In the lab, CuO (C2/c) shows a volume of 10.13 Å³/atom (diffraction). According to MACE-MPA-0 (machine-learned potential), CuO [Fm-3m] has a mean atomic volume of 9.4 Å³ per atom. According to GGA-PBE, NbZr₂HfO₈ [P4̄m2] (remark: doubtful: it includes the strain energy of another functional's geometry) has a heat of formation of -3.27 eV atom⁻¹.